DFT results

| compound | space group | system | functional | remark | result | experiment |
|---|---|---|---|---|---|---|
| ScGa2AlO6 | R3 | Cd incorporated on the Ga sublattice (site 2 of 2), 1/8 substitution | DFT (PBEsol) | - | largest local magnetic moment (spin contribution) 0.095 Bohr magnetons | - |
| HfSeTe | P3m1 | sheet, 2 layers | r²SCAN+D3(BJ) | - | E_vac − E_CBM 4.77 eV | - |
| ordered Hf0.5Ti0.5Si (110) | P2_1/m | 6.0 Å thick | PW91 | doubtful: it includes the strain energy of another functional's geometry | surface energy σ 2.08 J m⁻² | - |
| TiIrSi2 (010) | Pmc2_1 | 9.3 Å thick | DFT (PBEsol) | - | electronic DOS in a window of about ±0.2 eV centered on the Fermi energy 0.701 states/eV per atom | - |
| NiCoAl | F-43m | (110) surface, 9.7 Å film | revPBE | - | computed E_gap 0.00 eV | - |
| 2H-AlP (10-10) | - | 16.7 Å thick | HSE06@PBE | - | computed lowest direct band-gap energy E_dir 2.694 eV | bulk AlP (F-43m): smallest direct gap = 3.62 eV (experimental value from Madelung's handbook) |
| galena (PbS) | - | (001)-oriented surface, 11.8 Å thick | DFT-LDA | - | E_vac − E_CBM 3.42 eV | PbS (Fm-3m): electron affinity = 4.6 eV (300 K) |
| ZnInAlS4 | R3m | - | DFT (PBE) | - | computed largest gap near E_F 1.325 eV; computed highest occupied to lowest unoccupied eigenvalue gap 1.325 eV | - |
| NbMoSSe3 | P3m1 | neutral S vacancy defect, 24-atom supercell, elemental reference states | DFT (PBEsol) | doubtful: it includes the strain energy of another functional's geometry | ΔE_f 2.90 eV | - |
| ordered AlP0.5As0.5 | R3m | neutral As vacancy defect, biaxial ε_∥ = +4.5% in (0001) ({111} in cubic indices), 28 atoms/cell, μ_i from the pure elements | r²SCAN+D3(BJ) | doubtful: it includes the strain energy of another functional's geometry | ΔE_f 4.99 eV | - |
| AgCu2 (10-10) | P-3m1 | 9.3 Å thick | r2SCAN meta-GGA | doubtful: the k-mesh, or the interpolation on it, may be too coarse | electronic DOS in a window of about ±0.2 eV centered on the Fermi energy 0.319 states/eV per atom | - |
| orthorhombic PtSi | - | Sn incorporated on the Si sublattice, 1/16 substitution | r2SCAN meta-GGA | - | a-axis lattice constant 5.671 angstrom; unit cell dimension b 3.629 angstrom; c 5.979 angstrom; average nearest-neighbor distance at the 8-coordinate dopant site 2.751 angstrom; volumetric strain based on volume per atom 2.042 % | - |
| PbS2 | I4/mcm | neutral S interstitial, 24-atom cell | DFT (PBEsol) | - | maximum atomic displacement in the host lattice 0.881 angstrom | - |
| alpha-Ga2O3 | R-3c | - | DFT (PBE) | - | volume 10.2 Å³ per atom | Ga2O3 (C2/m): volume = 10.44 Å³/atom (273 K, diffraction) |
| ZnTe (110) | F-43m | 10.7 Å thick | SCAN | - | ionization energy 5.32 eV | ionisation energy = 5.76 eV ((110) face) |
| In2AlSb3 | Pm | - | r2SCAN meta-GGA | - | mean bond length at the Al site for 4-fold coordination 2.706 angstrom | - |
| rock-salt ScAs | Fm-3m | - | r2SCAN meta-GGA | - | electronic DOS in a window of about ±0.4 eV centered on the Fermi energy 0.110 states/eV per atom | - |
| MnP-type NiSi | Pnma | Sb substituting for Si, 1 in 16 | r²SCAN+rVV10 | doubtful: it includes the strain energy of another functional's geometry | substitution energy 1.60 eV | - |
| TiB | Pnma | Hf substituting for Ti, 6.25% Hf | DFT (PBEsol) | - | a-axis lattice constant 6.092 angstrom; unit cell dimension b 3.046 angstrom; c 4.552 angstrom; average nearest-neighbor distance at the 7-coordinate dopant site 2.420 angstrom; volumetric strain based on volume per atom 1.505 % | - |
| AlB2-type TaB2 | P6/mmm | Zr incorporated on the Ta sublattice, +0.75% biaxial strain in the (0001) plane, 1/8 doping | DFT (PBE) | - | electronic DOS in a window of about ±0.4 eV centered on the Fermi energy 0.313 states/eV per atom | - |
| InAl2PAs2 (100) | Imm2 | 6.1 Å thick | HSE06 hybrid DFT | - | ionization energy 5.73 eV | - |
| Cr3TaCN3 | P3m1 | - | MACE-MPA-0 (machine-learned potential) | - | volume 9.2 Å³ per atom | - |
| CsCNS (100) | Pnma | 11.9 Å thick | HSE06@PBE | - | computed lowest direct band-gap energy E_dir 5.168 eV | - |
| Pt2InAs (100) | Pmn2_1 | 5.5 Å thick | DFT-LDA | - | vacuum work function 4.98 eV | - |